Computed values

Crystal, Symmetry, Case, lab value, Method, Remark, Result
Ge2SiC, P3m1, at 0.5 gigapascals, -, DFT-LDA, -, volume per atom 15 A^3/atom
In2Ga3N2As3, Imm2, "+1% uniaxial strain along [100], other dimensions held", -, PET-MAD-S 1.6 (machine-learned potential), -, strain energy 0.935 meV per atom; uniaxial normal stress (compression negative) 1.525 GPa
Rh3Li, Imm2, +1.6% (100) biaxial strain, -, GGA-PBE, -, density of electronic states g(E) within roughly 0.2 eV on either side of the Fermi level 0.917 states/eV per atom; average band velocity magnitude at EF 3.977 10⁵ m/s; direction-averaged in-plane stress σip (positive for tension) 5.352 GPa
Cs2GeCl6, Fm-3m, -2.25% (001) biaxial strain, unstrained Cs2GeCl6 (Fm-3m): volume = 29.56 Å³/atom (diffraction), GGA-PBE, -, volume per atom 31 A^3/atom
rock-salt ErSb, -, +2% (111) biaxial strain, -, DFT-LDA, -, calculated band gap Eg 0.0 eV
4H-SiC, -, "(0001) biaxial strain, ε∥ = +3%, ε⊥ = 0", "unstrained SiC (4H, P63mc): hole mass = 1 m_e (300 K)", PBE+D3, -, harmonic mean of the directional hole effective masses 0.521 m_e
CuMn5Se6, R-3, -, -, GGA-PBE, not the ground state, magnetization M 1.7 Bohr magnetons per atom
ScBa2NbO6, P4/mmm, -, -, GGA-PBE, -, crystallographic density Dx 5.902 g cm⁻³; nearest-neighbor distance averaged over all atoms 2.185 Å; unit-cell edge length a 4.137 Å; lattice constant c 8.358 Å; avg. NN distance at the Sc site (4 neighbors) 2.069 Å
willemite-II Si3N4, I-43d, at 4 gigapascals, Si3N4 (amorphous) at ambient pressure: band gap = 5.0 eV (298 K), PBE+D3, -, calculated band gap Eg 4.0 eV
ordered Ge0.5Si0.5O2, P321, "(0001) biaxial strain, ε∥ = -2.4%, ε⊥ = 0", -, rigid-ion Morse (force field), -, strain energy 9.371 meV per atom; direction-averaged in-plane stress σip (positive for tension) -2.852 GPa
WSSe, -, "sheet, +1% biaxial strain in its plane", -, HSE06 hybrid DFT, -, calculated band gap Eg 2.2 eV
In3P2As, I-4m2, +1.6% (100) biaxial strain, -, r2SCAN meta-GGA, -, me* 0.04 m_e
HfGeSi2O8, I-4m2, -, -, PBE0@PBE, -, calculated Eg (direct) 3.621 eV
PdIrMn2, C2/m, -, -, GGA-PBE, -, calculated band gap Eg 0.0 eV
SnO, Cmce, -, -, rev-vdW-DF2, -, harmonic mean of the directional hole effective masses 0.882 m_e
SnHfSe2Te2, -, two-dimensional crystal, -, HSE03, -, calculated band gap Eg 0.0 eV
NiCo2Ru, P4/mmm, -, -, SCAN, -, density of electronic states g(E) within roughly 0.2 eV on either side of the Fermi level 0.827 states/eV per atom; average band velocity magnitude at EF 3.265 10⁵ m/s; degree of spin polarisation around EF -25.56 %; highest spin magnetic moment among all atomic sites 1.948 μB
ordered In0.5Ga0.5Sb, P3m1, -, -, GGA-PBE, -, E_f -0.1 eV atom⁻¹
VNiSbO6, Cc, lattice fixed to that of NiVBiO6, -, RPBE, -, highest spin magnetic moment among all atomic sites 1.508 μB
ordered MoS0.75SeTe0.25, Pm, -, -, PBE+D3(BJ), -, harmonic mean of the directional hole effective masses 0.932 m_e
β-SnSe, -, +1.5% (010) biaxial strain, "unstrained SnSe (orthorhombic (GeS-type, Pnma)): smallest direct gap = 1.07 eV (single crystal, 20 K, photoreflectance)", GW (G0W0@PBE), -, calculated Eg (direct) 0.660 eV
Co2MoB4, Immm, -3% (010) biaxial strain, -, GGA-PBEsol, -, density of electronic states g(E) within roughly 0.2 eV on either side of the Fermi level 0.253 states/eV per atom; strain energy 32.65 meV per atom; direction-averaged in-plane stress σip (positive for tension) -22.27 GPa
ZnHgS2, R3m, -, -, GLLB-SC, -, calculated band gap Eg 1.2 eV
Pd3NiGe2Si2, Pm, -1.5% uniaxial strain along [100], -, MACE-MPA-0 (machine-learned potential), -, volume per atom 15 A^3/atom
Ni4Pt3CoSi8, Cm, -1.5% [001] uniaxial strain, -, SevenNet-0 (machine-learned potential), -, strain energy 0.791 meV per atom; uniaxial normal stress (compression negative) -1.250 GPa
ordered ScGa0.5Al0.5O3, R3, strained +0.75% in shear between [0001] and [1-100], -, GGA-PBEsol, doubtful, harmonic mean of the directional hole effective masses 1.566 m_e
GaFe2As, P21, -, -, MACE-MPA-0 (machine-learned potential), without LO-TO splitting, highest phonon wavenumber at q = 0 (without LO–TO splitting) 238 cm^-1
TaHfSr2O6, P4/mmm, -, -, GGA-PBE, -, volume per atom 14 A^3/atom
SnCaO2, P4mm, -, -, rev-vdW-DF2, -, volume per atom 18 A^3/atom
GeTiO2Se, Pmm2, -, -, HSEsol, -, calculated Eg (direct) 0.794 eV
Na2Cs2Sb2O5, Cm, +2% (010) biaxial strain, -, GGA-PBE, -, strain energy 1.649 meV per atom; direction-averaged in-plane stress σip (positive for tension) 0.604 GPa
Mn2SSe, P-6m2, at 4 GPa, -, DFT-LDA, -, density of electronic states g(E) within roughly 0.2 eV on either side of the Fermi level 0.826 states/eV per atom; average band velocity magnitude at EF 2.769 10⁵ m/s; degree of spin polarisation around EF -23.64 %; highest spin magnetic moment among all atomic sites 2.285 μB